Q: What does r2SCAN meta-GGA give for rhombohedral Y2BiSb [R-3m, rhombohedral]?
A: The cell volume per atom is 30.7 Å³ per atom.

Task: estimate the r2SCAN+rVV10 result for trigonal Mg2In2SeS4 [P-3m1, trigonal].
Answer: cell volume per atom 22.9 Å³ per atom

Q: What does r2SCAN meta-GGA give for tetragonal TbNiRhAs2 [P4/nmm, tetragonal]?
A: The cell volume per atom is 16.6 Å³ per atom.

Q: What does r2SCAN meta-GGA give for cubic NbNi6Al [Pm-3m, cubic]?
A: The cell volume per atom is 11.5 Å³ per atom.

Q: What does r2SCAN meta-GGA give for orthorhombic TiMnGe [Pnma, orthorhombic]?
A: The cell volume per atom is 15.1 Å³ per atom.

Q: What does r2SCAN meta-GGA give for rhombohedral germanium arsenide (GeAs) [R-3, rhombohedral]?
A: The cell volume per atom is 31.0 Å³ per atom.

Task: estimate the r2SCAN meta-GGA result for Zr15Ni16Sn14Sb2 [Cm].
Answer: cell volume per atom 19.4 Å³ per atom

Task: estimate the r2SCAN+U result for Mg6NiO8 [Fm-3m].
Answer: cell volume per atom 9.6 Å³ per atom

Task: estimate the r2SCANh result for orthorhombic Ti4Sn11WO32 [Fmm2, orthorhombic].
Answer: cell volume per atom 11.5 Å³ per atom

Task: estimate the r2SCAN+rVV10 result for tetragonal LaBeB5 [P4mm, tetragonal].
Answer: cell volume per atom 11.0 Å³ per atom

Task: estimate the r2SCAN meta-GGA result for Ti3O [Cmmm].
Answer: cell volume per atom 13.3 Å³ per atom
When Ti3O (P-31c) is measured, the volume is 13.72 Å³/atom (diffraction).

Task: estimate the r2SCAN+rVV10 result for KTiW3Si8N16 [P-6m2].
Answer: cell volume per atom 12.0 Å³ per atom

Task: estimate the r2SCAN meta-GGA result for orthorhombic Sr4La2Co2TiO11 [Immm, orthorhombic].
Answer: cell volume per atom 13.9 Å³ per atom

Task: estimate the r2SCAN meta-GGA result for trigonal Mg4V2O9 [P-3c1, trigonal].
Answer: cell volume per atom 9.9 Å³ per atom

Q: What does HSE06+D3 give for α-silver gallium oxide [R-3m, rhombohedral]?
A: The cell volume per atom is 11.7 Å³ per atom.
As measured, AgGaO2 (Pna21) has a volume of 13.59 Å³/atom (293 K, diffraction).

Task: estimate the DFT (PBEsol) result for cubic Ni12Si3Sb [Im-3m, cubic].
Answer: cell volume per atom 10.9 Å³ per atom

Task: estimate the r2SCAN meta-GGA result for monoclinic Rb3W2O8 [C2/m, monoclinic].
Answer: cell volume per atom 19.1 Å³ per atom

Task: estimate the HSE06 hybrid DFT result for monoclinic CaLaAlSiN4 [P2_1, monoclinic].
Answer: cell volume per atom 13.6 Å³ per atom

Q: What does r2SCAN meta-GGA give for Hf4AsN4Te [P2/c]?
A: The cell volume per atom is 15.7 Å³ per atom.

Q: What does r2SCAN meta-GGA give for orthorhombic ZrTi2GeSi5 [Cmcm, orthorhombic]?
A: The cell volume per atom is 15.3 Å³ per atom.

Q: What does r2SCAN meta-GGA give for monoclinic Y2MgZrO6 [P2_1/c, monoclinic]?
A: The cell volume per atom is 12.2 Å³ per atom.

Task: estimate the HSE06 hybrid DFT result for orthorhombic Li3Cu3Zn2Al6S14 [C222, orthorhombic].
Answer: cell volume per atom 19.2 Å³ per atom

Q: What does DFT (PBEsol) give for tetragonal NaCa2NTe [P4/mmm, tetragonal]?
A: The cell volume per atom is 21.6 Å³ per atom.

Q: What does r2SCAN meta-GGA give for hexagonal V2B5 [P6/mmm, hexagonal]?
A: The cell volume per atom is 7.7 Å³ per atom.

Task: estimate the r2SCAN meta-GGA result for trigonal Cs2Pd9Pt4Rh2Te30 [P-31m, trigonal].
Answer: cell volume per atom 27.2 Å³ per atom

Task: estimate the r2SCAN+rVV10 result for Cs2As6Te [Cm].
Answer: cell volume per atom 42.3 Å³ per atom

Task: estimate the DFT (PBEsol) result for hexagonal Ta3B2C2 [P-6m2, hexagonal].
Answer: cell volume per atom 10.1 Å³ per atom

Task: estimate the r2SCAN+rVV10 result for Cs2InBr5 [Pnma].
Answer: cell volume per atom 36.2 Å³ per atom

Task: estimate the r2SCAN+rVV10 result for trigonal Rb6Sn2O3Br4 [P-3m1, trigonal].
Answer: cell volume per atom 29.3 Å³ per atom

Task: estimate the r2SCAN meta-GGA result for monoclinic LiNi3O6 [C2/m, monoclinic].
Answer: cell volume per atom 9.9 Å³ per atom

Q: What does r2SCAN meta-GGA give for monoclinic ZnGa5TiN7 [Cm, monoclinic]?
A: The cell volume per atom is 11.6 Å³ per atom.

Task: estimate the r2SCAN meta-GGA result for Ta2WN5 [C2/m].
Answer: cell volume per atom 12.5 Å³ per atom